Computed values

VGa3 (Pm-3n), at 10 GPa | DFT (PBEsol) (remark: not the ground state; doubtful) | net magnetization 0.10 μB per atom
CrFeCoCd (F-43m, #216) | DFT (PBEsol) | net magnetization 1.79 μB per atom
Bi2RuAlO6 (P4/mmm, #123) | SCAN | net magnetization 0.00 μB per atom
VHI (P63/mmc) | AM05 | net magnetization 1.00 μB per atom
TiNbCo6 (P-6m2, #187) | AM05 | net magnetization 0.00 μB per atom
FeCoGa2 (P4/mmm, #123) | WC | net magnetization 0.08 μB per atom
FeCoPtNi (Pmmm, #47) | PW91 | net magnetization 1.36 μB per atom [measured: Fe0.25Co0.25Ni0.25Pt0.25 (alloy, Fm-3m): saturation moment per atom = 1.456 μB (50 K, isothermal magnetization curve)]
Fe9Pt2Ni (P4/mmm, #123) | DFT (PBEsol) | net magnetization 2.17 μB per atom
Mn3S4 (Fd-3m, #227), +3.6% (111) biaxial strain, out-of-plane dimension fixed | DFT (PBE) | net magnetization 0.43 μB per atom
3C-BaCrO3 | DFT (PBEsol) (remark: not the ground state) | net magnetization 0.40 μB per atom
YRu3Si2 (P6/mmm, #191), in the YRu3Al2 lattice | DFT (r2SCAN) | net magnetization 0.20 μB per atom
MoFeCuMg (P4mm, #99) | DFT (PBE) | net magnetization 0.59 μB per atom
Na3LiMn2O6 (P-31m, #162) | DFT (r2SCAN) | net magnetization 0.50 μB per atom
GdIr4Sn12 (Im-3) | PBE+U | net magnetization 0.42 μB per atom
Sr2RuSnO6 (I4/m, #87), +1.6% (001) biaxial strain, out-of-plane dimension fixed | DFT (PBEsol) | net magnetization 0.20 μB per atom
Mn2FeNi (P4/mmm, #123) | LAK | net magnetization 2.65 μB per atom